Calculated properties

MgCu2-type NpNi2 by HISS -> volume 15.4 Å³/atom [experimental value: volume = 14.90 Å³/atom (diffraction)]
HfMnAu6 (C2/m), +3.6% uniaxial strain along [010] by PBEsol -> volume 17.1 Å³/atom
Sr5Pd (P4/mmm) by r²SCAN+D3(BJ)-ATM -> volume 43.4 Å³/atom
YLu2Au3 (P4/mmm) by r²SCAN -> volume 22.1 Å³/atom
CaAg6Ge2 (P4/mmm), -1% biaxial strain in the (001) plane by PET-OMat-S (machine-learned potential) -> volume 19.6 Å³/atom
ordered BaIn2.5Al1.5 (P-4m2), -0.75% biaxial strain in the (001) plane by PBEsol -> volume 26.4 Å³/atom
ScFe2AlO6 (P4/mmm) by SevenNet-l3i5 (machine-learned potential) -> volume 11.2 Å³/atom
Cu3AsS4 (P-43m), -2.4% biaxial strain in the (001) plane by PBEsol -> volume 17.6 Å³/atom [experimental value: unstrained Cu3AsS4 (Pmn21): volume = 18.37 Å³/atom (diffraction)]
Heusler TiFe2Ge by LDA -> volume 11.4 Å³/atom
gamma′-Pt3Al by LAK -> volume 15.1 Å³/atom
Li7Cu (Fmmm) by r²SCAN -> volume 17.6 Å³/atom
BiSeBr (P3m1) by HSE06+D3 -> volume 32.3 Å³/atom